With r²SCAN, we obtain for Zn2Be4Na3K3P6 (C2/m, #12) a V/N of 19.9 Å3/atom.
Calculations on CuSi2P3 (Cmc21, #36) with r²SCAN yield a V/N of 17.8 Å3/atom.
With r²SCAN, we obtain for Y3GeTe2 (I4/mmm, #139) a V/N of 28.3 Å3/atom.
With r²SCAN, we obtain for Al4Ca (I4/mmm, #139) a V/N of 21.0 Å3/atom.
Calculations on NiCu4Sb2 (R-3m) with r²SCAN yield a V/N of 17.8 Å3/atom.
Calculations on Pt3OsSb3As3Te2 (P1, #1) with r2SCAN+rVV10 yield a V/N of 20.8 Å3/atom.
With r²SCAN, we obtain for Sc3Y4S8 (C2/m, #12) a V/N of 21.0 Å3/atom.
Calculations on Cu3OCl (P213, #198) with r2SCAN+rVV10 yield a V/N of 14.9 Å3/atom.
Calculations on KGa2Ge (P4/nmm) with r2SCAN+rVV10 yield a V/N of 22.8 Å3/atom.
Calculations on WMnYO6 (Pna21, #33) with r²SCAN yield a V/N of 11.5 Å3/atom.
Calculations on calcium vanadate apatite Ca5V3O13H (P63, #173) with r2SCAN+U yield a V/N of 13.2 Å3/atom.
With r2SCAN+rVV10, we obtain for BaCd4Al12Se9S12 (Cm) a V/N of 24.0 Å3/atom.
With r²SCAN, we obtain for Pd2Cu10AuZn3Sb2 (I4/mmm) a V/N of 14.0 Å3/atom.
With r2SCAN+rVV10, we obtain for ordered K2Te0.5Se0.5 (P4/mmm, #123) a V/N of 40.7 Å3/atom.
Calculations on GaZnNi (P4/nmm, #129) with r²SCAN yield a V/N of 12.8 Å3/atom.
With r²SCAN, we obtain for Sc2PaCsAs2Te2 (R-3m, #166) a V/N of 28.6 Å3/atom.
With r²SCAN, we obtain for FeCoSi4 (P4/mmm) a V/N of 12.7 Å3/atom.
With r2SCAN+rVV10, we obtain for W10Mo5Tc3PbSb (Amm2) a V/N of 16.6 Å3/atom.
Calculations on Nd8O9Se3 (P21/m, #11) with r²SCAN yield a V/N of 19.3 Å3/atom.
With r²SCAN, we obtain for tungsten(VI) oxide (WO3) (P-3c1, #165) a V/N of 14.3 Å3/atom. Experiment gives WO3 (P21/c) a volume of 13.22 Å³/atom (diffraction).
With r2SCAN+U, we obtain for CuYO3 (P-4m2, #115) a V/N of 12.1 Å3/atom.
Calculations on Sr3RbAsI4 (P21/m, #11) with r²SCAN yield a V/N of 44.1 Å3/atom.
Calculations on TaAsO4 (P21/c, #14) with r²SCAN yield a V/N of 13.4 Å3/atom.
With r²SCAN, we obtain for Mg14ScY (P4/mmm, #123) a V/N of 23.2 Å3/atom.